## tetragonal IrRuHfY [No. 139]
PBEsol results
atomic volume: 18.0 A^3/atom

## Cu3Te2 [P-3m1]
PBEsol results
atomic volume: 18.8 A^3/atom

## tetragonal BSi2As [No. 122], (100) plane strained biaxially by +0.5%
Hartree-Fock results
atomic volume: 16.9 A^3/atom

## rhombohedral NbTiC [No. 160]
optB88-vdW results
atomic volume: 13.7 A^3/atom

## trigonal BiMgCsBr6 [No. 149]
SOGGA results
atomic volume: 39.2 A^3/atom

## chalcopyrite SnZnAs2, -2.4% uniaxial strain parallel to [001]
HSE06 results
atomic volume: 25.3 A^3/atom
experimental value: unstrained SnZnAs2 (I-42d): volume = 25.04 Å³/atom (diffraction)

## orthorhombic ordered Mg0.5Zn0.5Hf1.25Zr0.75 [No. 44]
PBEsol results
atomic volume: 20.7 A^3/atom

## InGa3P2Sb2 [Pm], -3% uniaxial strain along [100]
r2SCAN results
atomic volume: 25.1 A^3/atom

## rhombohedral Zn3BaSi [No. 160]
PET-MAD-S 1.6 (machine-learned potential) results
atomic volume: 22.7 A^3/atom

## tetragonal ZnPt2Ag [No. 119]
MS2 results
atomic volume: 15.0 A^3/atom

## hexagonal diamond Si, (11-20) plane strained biaxially by +1%
r2SCAN results
atomic volume: 20.5 A^3/atom
experimental value: unstrained Si (Fd-3m): volume = 20.02 Å³/atom (300 K, diffraction)

## orthorhombic W5Nb3 [No. 25]
HSE06 results
atomic volume: 16.7 A^3/atom

## Ba2CaLaSb2 [P-4m2]
HSE06 results
atomic volume: 38.6 A^3/atom

## orthorhombic RhMnCaAsP [No. 44]
r2SCAN results
atomic volume: 16.5 A^3/atom

## orthorhombic ZnBeTe2 [No. 26]
PBEsol results
atomic volume: 24.8 A^3/atom

## tetragonal Co4CuFeSc2C2 [No. 139]
PBEsol results
atomic volume: 10.9 A^3/atom

## Sr2ZnAl6 [C2/m]
PBEsol results
atomic volume: 21.1 A^3/atom

## tetragonal ordered ZnS0.5Se0.5 [No. 115], pressure: 4.5 GPa
SCAN results
atomic volume: 19.8 A^3/atom

## D022 TaPd3 [I4/mmm]
SevenNet-l3i5 (machine-learned potential) results
atomic volume: 15.6 A^3/atom
experimental value: volume = 15.01 Å³/atom (diffraction)

## tetragonal Y2MgSiO6 [No. 87]
MACE-MPA-0 (machine-learned potential) results
atomic volume: 10.5 A^3/atom

## trigonal Al2MoTi5C4 [No. 156]
PBEsol results
atomic volume: 12.3 A^3/atom

## B2 AlIr
PBEsol results
atomic volume: 13.4 A^3/atom

## orthorhombic NbKO3
LDA results
atomic volume: 12.4 A^3/atom
experimental value: volume = 12.94 Å³/atom (diffraction)

## CaTlSbBr2Cl4 [C2]
PET-MAD-S 1.6 (machine-learned potential) results
atomic volume: 34.5 A^3/atom